Calculated properties

Within PBE, AlScGaN3(110) surface in I4mm, tetragonal (film 4.3 angstroms in thickness) is found to have a theoretical minimum direct energy gap of 1.270 eV. Within LDA, Al2CO(010) surface in Ima2, orthorhombic (film 7.8 angstroms in thickness) is found to have a theoretical band gap of 0.5 eV. Within PBEsol, Na2FeZnAs2 in P-4m2, tetragonal (remark: not the ground state) is found to have a magnetic moment per atom of 0.5 Bohr magnetons per atom. CoWP in Pnma was studied in RPBE, where its density of states N(E) averaged over approximately EF ± 0.4 eV equals 0.631 states/eV per atom. KRbHfCl6 in F-43m, cubic was studied in LDA (remark: doubtful), where its reciprocal of the direction-averaged inverse hole effective mass equals 1.753 m₀. Within PBE, the (11-20) surface of La2CCl in R-3m (3.8 Å film) is found to have a theoretical band gap of 0.0 eV. VMoN2(10-10) surface in P-3m1, trigonal (film 7.2 angstroms in thickness) was studied in PBEsol, where its γ_surf equals 2.4 J m⁻². Within r²SCAN, GaAlAsBi(11-20) surface in R3m, rhombohedral (film 12.6 angstroms in thickness) is found to have an EA of 4.1 eV. Cd3SeTe2(11-20) surface in P3m1, trigonal (film 9.2 angstroms in thickness) was studied in HSE06@PBE, where its EA equals 4.0 eV. ordered MgAl0.5In0.5PO5 in P21, monoclinic was studied in RPBE (remark: doubtful: it includes the strain energy of another functional's geometry), where its mixing energy relative to MgAlPO5 and MgInPO5 in the P21/c structure equals 4.265 meV per atom. Within PET-MAD-S 1.6 (machine-learned potential), WN(10-10) surface in P63mc, hexagonal (film 10.0 angstroms in thickness) is found to have a γ_surf of 0.7 J m⁻². Within MACE-MPA-0+D3(BJ) (machine-learned potential), a neutral tin monovacancy (VSn) (site 1 of 2) in HfSn2GeO8 in Pm, monoclinic (24-atom cell, μi = μi(pure element)) is found to have a formation energy E_f of 11.7 eV. Within PBE, a neutral iridium monovacancy (VIr) in Ir2ZnSi2 in P-3m1, trigonal (30-atom simulation cell) is found to have an average outward displacement of the defect's nearest neighbors of -0.170 Å and a maximum host-atom displacement Δr_max of 0.657 Å. Within HSE06@PBE, a freestanding sheet of 4H-CdI2 (thickness of 2 layers) is found to have an ionization potential (IP) of 6.8 eV. A magnesium-for-indium substitution (MgIn) in CuPt-type In0.5Ga0.5P (25% Mg substitution) was studied in PBEsol, where its a-axis lattice constant equals 3.963 Å, its unit cell dimension c equals 19.81 Å, its average distance from the impurity site to the 4 nearest atoms equals 2.465 Å and its per-atom volume change ΔV/V0 equals -1.125 %. When bulk InN (P63mc) is measured, the band gap is 0.69 eV. Within PBE, wurtzite InN(11-20) surface (film 3.5 angstroms in thickness) is found to have a theoretical band gap of 1.1 eV. ordered Sn0.2Ge0.8Se0.4Te0.6(010) surface in Cm, monoclinic (film 8.2 angstroms in thickness) was studied in PBEsol, where its nearest-neighbor distance averaged over all atoms equals 2.699 Å, its film thickness (nucleus to nucleus) equals 6.723 Å and its shortest interatomic contact equals 2.565 Å. Within PBEsol, TcNi3 in Pm-3m is found to have a density of states N(E) averaged over approximately EF ± 0.4 eV of 1.585 states/eV per atom, an electron spin polarization in an energy window around EF of 1.78 %, a Voigt–Reuss–Hill shear modulus of 89.98 GPa, a Hill-averaged Young's modulus of 239.6 GPa, a maximum zone-centre vibrational frequency of the computational cell of 257.3 cm^-1 and a highest spin moment of any atom of 0.716 μ_B. An arsenic-for-oxygen substitution (AsO) (site 5 of 6) in TaNbO5 in P2/m, monoclinic (5% As substitution) was studied in PBE, where its highest spin moment of any atom equals 0.307 μ_B. Within r²SCAN+rVV10, Ru2CoNi3Al6(010) surface in Cmmm, orthorhombic (film 12.5 angstroms in thickness) is found to have a γ_surf of 2.3 J m⁻². Within r²SCAN+D3(BJ), TiSnSe2Te2 in Pm, monoclinic is found to have a density of states N(E) averaged over approximately EF ± 0.4 eV of 0.356 states/eV per atom. LaNbGe3 in P63/mmc, hexagonal was studied in SevenNet-0 (machine-learned potential), where its Voigt–Reuss–Hill shear modulus equals 28.16 GPa, its Hill-averaged Young's modulus equals 76.89 GPa, its elastic stiffness c11 equals 168.7 GPa, its elastic stiffness c12 equals 85.11 GPa, its elastic stiffness c13 equals 61.90 GPa and its elastic stiffness c33 equals 121.7 GPa. Within PBEsol, ordered Sc0.6Al0.4N(110) surface in I4/mmm, tetragonal (film 8.7 angstroms in thickness) is found to have an ionization potential (IP) of 3.6 eV. Within PBEsol+D3(BJ), ordered In0.75Ga0.25N(010) surface in Cm, monoclinic (film 3.5 angstroms in thickness) is found to have an ionization potential (IP) of 5.4 eV. AsPS3 in P21/c, monoclinic was studied in PBE+D3(BJ), where its formation energy equals -0.2 eV per atom. Experiment gives GaSe (phase not stated) a formation enthalpy of -38 kcal/mol (298 K). 4H-GaSe was studied in LDA (remark: doubtful: it includes the strain energy of another functional's geometry), where its formation energy equals -0.6 eV per atom. ordered MoS0.25Se1.75 in P3m1, trigonal was studied in r²SCAN, where its theoretical largest gap near EF equals 0.694 eV and its theoretical highest occupied to lowest unoccupied eigenvalue gap equals 0.694 eV. Within vdW-DF2, a (110) slab of ordered Sc0.5In0.5N (approximately 9 Å thick, {100} in cubic notation) is found to have an ionization potential (IP) of 4.0 eV. Measurements on AlSb (F-43m) find a volume of 28.86 Å³/atom (diffraction). AlSb in Cmcm, orthorhombic was studied in LDA, where its volume equals 23 Å^3/atom. The (010) surface of Ge5SSeTe3 in Cm (4.1 Å film) was studied in PBE, where its γ_surf equals 0.2 J m⁻². Within PBE, SrGa2 in P6/mmm, hexagonal is found to have a density of states N(E) averaged over approximately EF ± 0.4 eV of 0.450 states/eV per atom. Neutral antisite iridium on the phosphorus sublattice (IrP) in BaIr2P2 in I4/mmm, tetragonal (25-atom simulation cell) was studied in PBEsol, where its average outward displacement of the defect's nearest neighbors equals -0.132 Å and its maximum host-atom displacement Δr_max equals 0.405 Å.